Simulation summary

Within DFT-r2SCAN, CaV4CoInSi (Cmcm) is found to have a formation energy of -0.4 eV/atom.
Within DFT-r2SCAN, GdScUO6 (Pmmn) is found to have a formation energy of -3.6 eV/atom.
Within DFT-r2SCAN, Ba2Fe3IrAs4 (P2) is found to have a formation energy of -0.7 eV/atom.
Within r2SCAN+U, Fe18Zn5O32 (I-4, No. 82) is found to have a formation energy of -1.7 eV/atom.
TaY2O5 (Pnma, No. 62) was studied in DFT-r2SCAN, where its formation energy equals -3.5 eV/atom.
UPaLiO6 (P3112, No. 151) was studied in DFT-r2SCAN, where its formation energy equals -3.3 eV/atom.
ZnY2As2Se (R3m, No. 160) was studied in r2SCAN+rVV10, where its formation energy equals -1.5 eV/atom.
Within r2SCAN+rVV10, VRuO5 (Pmm2, No. 25) is found to have a formation energy of -1.7 eV/atom.
PtY2Ge (Pmn21, No. 31) was studied in DFT-r2SCAN, where its formation energy equals -1.2 eV/atom.
Within r2SCAN+U+rVV10, WSeF2 (Pccn, No. 56) is found to have a formation energy of -1.7 eV/atom.
ordered Rb0.5Li0.5Cl (P3121, No. 152) was studied in DFT-r2SCAN, where its formation energy equals -2.1 eV/atom.
VAgCaO4 (P-1, No. 2) (no spin) was studied in r2SCAN+U, where its formation energy equals -2.3 eV/atom.
Pb5NiHo (Cm, No. 8) was studied in DFT-r2SCAN, where its formation energy equals -0.2 eV/atom.
α-stannous sulfide (no spin) was studied in r2SCAN+rVV10, where its formation energy equals -0.5 eV/atom. Experimentally, SnS (Pnma) has a formation enthalpy of -100 kJ/mol.
Ni3Co3Mo (P21/m, No. 11) was studied in DFT-r2SCAN, where its formation energy equals 0.0 eV/atom.
Within DFT-r2SCAN, Sc2Ti2O7 (C2/m) is found to have a formation energy of -3.6 eV/atom.